Simulation summary

With r²SCAN, we obtain for orthorhombic Co2TiTa3 (Fmm2) a density of electronic states g(E) within roughly 0.4 eV on either side of the Fermi level of 0.971 states/eV per atom, a Γ-point frequency of the computational cell's topmost phonon branch of 310.9 cm-1 and an excess enthalpy over a mechanical mixture of I4/mcm Ta2Co and I4/mcm Ti2Co of 9.368 meV/atom.

Calculations on tetragonal NbCo2Si2 (I4/mmm) (ε_biax = +2.4% in the (100) plane, all other strains zero) with PBEsol yield a density of electronic states g(E) within roughly 0.2 eV on either side of the Fermi level of 0.533 states/eV per atom, an energy difference ΔE with respect to the unstrained lattice of 21.93 meV/atom and a ⟨σ∥⟩ (tension positive) of 11.05 GPa.

Calculations on cubic indium niobate (F-43m) (lattice parameters set to YNbO4 values) with HSE06 (remark: without LO-TO splitting) yield a highest optical phonon frequency at Γ of 897 cm-1. In the lab, unstrained InNbO4 (P2/c) shows a highest zone-centre phonon of 817 cm⁻¹ (powder, Raman spectroscopy).

Calculations on Y4ZrNbZn6 (C2/m) with SevenNet-l3i5 (machine-learned potential) yield a minimum optical phonon frequency ω_min at the Γ point (imaginary modes negative) of 60.81 cm-1.

Calculations on tetragonal NiLa2O2 (I4/mmm) with PET-OMat-S (machine-learned potential) yield a V/N of 20.8 Å^3/atom.

With rVV10, we obtain for monoclinic TaHfSe2Te2 (P2/m) a calculated bandgap of 0.00 eV.

With HSE06, we obtain for tetragonal ordered LaRuSi0.75Ge0.25 (I4mm) a V/N of 21.7 Å^3/atom.

Calculations on tetragonal ordered Al2Sn0.5Si0.5Te (I-4) with PBEsol yield a V/N of 28.0 Å^3/atom.